Relaxed structures from a DFT study of interstitial Zn in Si3N4 (P31c)

They can include metastable forms and reference structures, such as a clean host or a free molecule. Learned potentials proposed many of the starting structures, and made any amorphous part.

A periodic cell (N48Si36Zn, charge -1, atomic moments summing to 0.5 μB), relaxed in r2SCAN with forces of up to 0.30 eV/Å left:
85
Lattice="3.8763 -6.7139 5.6197 -7.7525 0 5.6197 -3.8763 -6.7139 -5.6197" pbc="T T T"
N -3.938 -6.678 -4.015
N -2.895 -8.771 -2.654
N -6.351 -6.7 -2.593
N -2.652 -4.602 -2.597
N -5.07 -9.319 -1.265
N -8.793 -6.417 -1.305
N -5.601 -4.4 -1.274
N -1.16 -2.642 -1.288
N -1.736 -11.159 -1.192
Si -3.619 -8.383 -1.17
N -3.908 -6.68 -1.152
N -1.033 -6.39 -1.239
Si -5.536 -6.129 -1.169
Si -2.57 -5.583 -1.169
Si -1.384 -10.008 0.036
Si -6.185 -9.604 0.008
Si -8.008 -7.255 -0.001
Si -0.212 -7.242 0.03
Si -5.223 -3.285 -0.007
Si -2.303 -2.889 -0.007
N -2.629 -8.802 0.194
N -6.351 -6.738 0.215
N -2.67 -4.568 0.211
N -8.906 -6.893 1.44
N -5.497 -9.016 1.508
N -5.021 -4.088 1.524
N -1.699 -2.32 1.525
Si 0.294 -11.717 1.636
N -1.176 -10.795 1.567
Si -10.386 -7.794 1.594
Si -2.538 -7.818 1.632
Si -5.468 -7.27 1.621
N -1.009 -6.99 1.553
N -3.842 -6.697 1.624
Si -3.539 -4.995 1.644
Si -1.659 -0.592 1.642
N -3.889 -11.195 2.492
N -7.764 -4.55 2.511
N 0.095 -4.438 2.533
Si -4.111 -12.885 2.791
Si -2.324 -10.534 2.818
Si -5.24 -10.154 2.795
Si -7.951 -6.305 2.816
Si -0.171 -6.111 2.81
Si -6.195 -3.886 2.792
Si 1.768 -3.692 2.835
Si -9.086 -3.488 2.808
Si -1.268 -3.428 2.805
N -6.517 -11.339 2.991
N -2.679 -8.844 3.015
N 1.442 -6.723 3.024
N -6.204 -6.555 2.977
N -2.576 -4.597 3.009
N -6.551 -2.184 3.008
Zn -7.944 -8.904 3.119
N -5.043 -9.339 4.341
N -0.998 -6.405 4.332
N -5.545 -4.383 4.325
Si -6.451 -12.319 4.436
Si -3.562 -8.409 4.444
Si -2.518 -5.585 4.431
Si -7.439 -1.728 4.429
N -3.839 -6.705 4.458
Si 2.237 -6.157 4.458
Si -5.462 -6.104 4.452
N -0.005 -8.966 5.28
N -7.758 -8.96 5.426
N -3.893 -2.241 5.369
Si -6.164 -9.617 5.647
Si -0.224 -7.284 5.601
Si -5.245 -3.301 5.623
N -6.57 -11.292 5.817
N -2.628 -8.847 5.821
N -6.302 -6.778 5.807
N 1.41 -6.776 5.833
N -2.625 -4.588 5.825
N -6.522 -2.126 5.822
N -5.091 -4.311 7.014
N -1.025 -7.047 7.139
N -5.53 -9.054 7.159
Si -3.564 -5.068 7.202
Si -2.548 -7.878 7.257
Si -5.489 -7.311 7.258
N -3.85 -6.763 7.254
N -3.878 -6.738 10.058

A periodic cell (N48Si36Zn, charge -2), relaxed in r2SCAN with forces of up to 0.28 eV/Å left:
85
Lattice="3.8763 -6.7139 5.6197 -7.7525 0 5.6197 -3.8763 -6.7139 -5.6197" pbc="T T T"
N -3.869 -6.704 -3.949
N -2.719 -8.887 -2.635
N -6.34 -6.75 -2.608
N -2.719 -4.478 -2.609
N -1.264 -6.482 -1.558
N -5.028 -9.406 -1.287
N -8.766 -6.47 -1.303
Si -2.631 -5.598 -1.262
N -5.595 -4.444 -1.292
N -1.171 -2.567 -1.322
N -1.772 -11.15 -1.231
Si -3.564 -8.433 -1.175
N -3.938 -6.744 -1.179
Si -5.551 -6.185 -1.17
Zn -0.316 -7.255 -0.081
Si -1.341 -9.987 -0.009
Si -6.227 -9.659 -0.012
Si -8.021 -7.401 -0.04
Si -5.202 -3.314 -0.029
Si -2.283 -2.945 -0.035
N -2.648 -8.852 0.215
N -6.367 -6.831 0.185
N -2.776 -4.606 0.153
N -1.179 -10.842 1.51
N -5.576 -9.079 1.521
N -8.751 -7.037 1.48
N -5.043 -4.122 1.497
N -1.649 -2.368 1.508
Si 0.31 -11.714 1.625
Si -10.281 -7.799 1.645
Si -5.547 -7.343 1.625
N -3.924 -6.754 1.633
Si -3.579 -5.062 1.615
Si -1.602 -0.616 1.644
Si -2.576 -7.859 1.651
N -1.116 -7.061 1.712
N 0.066 -4.559 2.438
N -3.865 -11.244 2.467
N -7.764 -4.468 2.481
Si -4.1 -12.921 2.801
Si -2.308 -10.582 2.785
Si -5.196 -10.187 2.801
Si -8.008 -6.174 2.769
Si -6.173 -3.838 2.777
Si 1.653 -3.826 2.842
Si -1.339 -3.486 2.799
Si -9.119 -3.411 2.772
Si -0.227 -6.289 2.867
N -6.426 -11.376 3.044
N -2.707 -8.918 3.013
N -6.354 -6.724 3.016
N 1.437 -6.747 3.049
N -2.602 -4.655 2.995
N -6.549 -2.153 3.007
N -5.41 -4.435 4.197
N -5.014 -9.378 4.336
Si -3.552 -8.47 4.443
N -3.839 -6.773 4.427
N -0.982 -6.393 4.415
Si -5.455 -6.141 4.39
Si -7.434 -1.664 4.421
Si -6.393 -12.344 4.467
Si 2.24 -6.15 4.461
Si -2.543 -5.628 4.45
N -7.721 -9.131 5.188
N 0.016 -8.974 5.296
N -3.935 -2.361 5.31
Si -6.197 -9.659 5.584
Si -0.193 -7.298 5.646
Si -5.435 -3.417 5.705
N -2.603 -8.858 5.818
N -2.625 -4.642 5.844
N -6.435 -1.922 5.766
N -6.455 -11.365 5.869
N 1.448 -6.778 5.852
N -6.218 -6.43 5.911
Si -7.386 -4.69 6.066
N -5.554 -8.995 7.086
Si -2.548 -7.871 7.246
Si -5.488 -7.255 7.24
N -1.01 -7.078 7.157
N -3.833 -6.734 7.278
Si -3.492 -5.036 7.288
N -4.852 -4.019 7.306
N -3.882 -6.686 10.055

A periodic cell (N96Si72Zn, charge -2), relaxed in r2SCAN:
169
Lattice="0 13.4278 0 11.6288 6.7139 0 -3.8763 6.7139 -11.2395" pbc="T T T"
Si 3.672 12.881 -11.237
Si -1.356 16.895 -11.198
Si 1.565 17.263 -11.234
Si 7.536 19.618 -11.186
Si 5.457 23.97 -11.237
N -2.681 8.883 -11.037
N 1.252 11.332 -11.038
N -2.451 13.429 -10.99
N 5.313 13.411 -11.025
N 1.211 15.576 -10.998
N -2.636 18.052 -11.011
N 5.113 18.052 -11.02
N 1.428 20.126 -11.044
N 5.071 22.293 -11.02
N -1.02 19.857 -9.782
N 2.711 9.356 -9.745
N -1.674 11.143 -9.73
N 2.847 13.131 -9.722
N -1.159 16.079 -9.673
N 6.55 16.054 -9.733
N 2.176 17.843 -9.704
N 6.716 19.838 -9.671
N 6.065 24.556 -9.708
Si 1.313 12.322 -9.611
Si -1.624 12.866 -9.579
Si 6.131 12.867 -9.591
N 0.002 13.451 -9.59
N 7.756 13.467 -9.592
Si 0.311 15.153 -9.571
Si 8.043 15.177 -9.615
Si 5.178 19.032 -9.587
Si -2.546 19.062 -9.579
Si 2.224 19.579 -9.595
N 3.861 20.157 -9.597
Si 4.176 21.862 -9.591
N -0.009 8.982 -8.761
N 3.855 15.676 -8.759
N 7.739 22.388 -8.75
Si -0.265 7.28 -8.462
Si 1.576 9.628 -8.455
Si -1.365 10.017 -8.44
Si 3.634 13.989 -8.435
Si -2.329 16.342 -8.41
Si 5.427 16.32 -8.436
Si 2.517 16.721 -8.42
Si 7.525 20.707 -8.411
Si 6.398 23.432 -8.415
N -2.73 8.97 -8.233
N 1.19 11.318 -8.234
N -2.463 13.462 -8.205
N 5.272 13.464 -8.229
N 1.247 15.559 -8.196
N -2.721 18.018 -8.223
N 5.08 18.007 -8.214
N 1.396 20.168 -8.214
N 5.129 22.255 -8.216
N -1.274 6.979 -7.173
N 2.328 9.037 -7.028
N 6.56 10.822 -6.885
N -1.18 10.888 -6.932
N 2.837 13.73 -6.914
Si 8.985 14.574 -6.876
N 6.017 15.747 -6.895
N -1.761 15.757 -6.878
N 2.736 17.522 -6.888
N 6.73 20.456 -6.883
Si 2.281 7.329 -6.828
Si 0.306 11.801 -6.814
Si 8.044 11.756 -6.771
N 7.67 13.445 -6.791
N -0.027 13.492 -6.805
Si -1.653 14.043 -6.78
Si 6.057 14.004 -6.777
Si 1.324 14.566 -6.769
Si 4.2 18.434 -6.777
N 3.896 20.126 -6.798
Si 5.194 21.27 -6.78
N 0.032 17.786 -6.041
N 3.788 11.122 -5.888
N 7.758 17.914 -5.926
Zn -0.334 6.23 -5.682
Si 5.381 10.538 -5.615
Si 3.581 12.803 -5.626
Si -1.337 16.917 -5.635
Si 6.416 16.864 -5.621
Si 1.546 17.244 -5.637
Si 9.334 17.234 -5.646
Si 7.536 19.595 -5.612
Si 2.302 10.05 -5.517
N 1.296 11.543 -5.461
N 8.848 15.572 -5.461
N 5.124 8.831 -5.386
N 8.975 11.328 -5.388
N 5.233 13.371 -5.413
N 1.283 15.533 -5.358
N 5.14 18.034 -5.396
N 9.175 20.125 -5.392
N 1.526 7.043 -5.303
Si 0.352 8.774 -5.164
N -1.163 2.64 -4.094
N 6.038 11.108 -4.077
N 2.847 13.158 -4.069
N 6.585 16.054 -4.08
N 9.968 17.817 -4.103
N 2.18 17.895 -4.12
N 6.741 19.83 -4.075
Si 2.258 6.214 -3.98
Si 9.056 12.323 -3.956
Si 1.316 12.372 -3.976
Si 6.085 12.842 -3.995
N 7.705 13.425 -3.978
Si 8.053 15.113 -4
Si 0.31 15.162 -3.979
Si 5.205 19.028 -3.973
Si 10.003 19.567 -3.978
N -1.117 6.414 -3.881
N 3.917 6.731 -3.933
Si 4.262 8.428 -3.942
N 2.904 9.447 -3.919
N -0.017 13.467 -3.942
N 0.078 8.919 -3.153
N 7.766 8.948 -3.12
N 3.863 15.71 -3.131
Si 7.534 7.269 -2.803
Si 1.67 9.645 -2.758
Si 9.327 9.617 -2.823
Si 6.427 10 -2.802
Si 3.655 14.02 -2.827
Si 5.441 16.336 -2.817
Si 10.289 16.697 -2.821
Si 2.509 16.756 -2.839
Si -0.229 7.186 -2.726
N 5.197 8.807 -2.556
N 1.197 11.311 -2.603
N 8.906 11.277 -2.583
N 5.289 13.478 -2.601
N 9.013 15.547 -2.612
N 1.236 15.589 -2.59
N 5.095 18.022 -2.585
N 9.176 20.152 -2.584
N 1.441 6.729 -2.542
N 2.71 4.128 -1.292
N 6.743 7.02 -1.262
N 9.942 9.042 -1.284
N 6.586 10.823 -1.263
N 2.848 13.766 -1.3
N 6.065 15.757 -1.292
N 10.495 17.496 -1.282
Si 4.189 5.033 -1.174
Si 10.004 7.308 -1.171
N 2.174 9.043 -1.21
Si 0.323 11.741 -1.165
Si 8.053 11.739 -1.164
N 0.006 13.444 -1.161
N 7.759 13.447 -1.171
N 10.63 13.811 -1.178
Si 6.126 14.023 -1.184
Si 1.318 14.581 -1.178
Si 9.072 14.57 -1.165
N 3.888 6.735 -1.139
Si 2.255 7.308 -1.134
Si 5.219 7.842 -1.138
N -0.011 4.507 -0.303
N 3.872 11.195 -0.329
N 7.768 17.915 -0.331
Si 1.569 3.856 -0.011
Si 10.263 10.178 -0.009
Si 3.659 12.89 -0.043
Si 6.407 16.888 -0.024
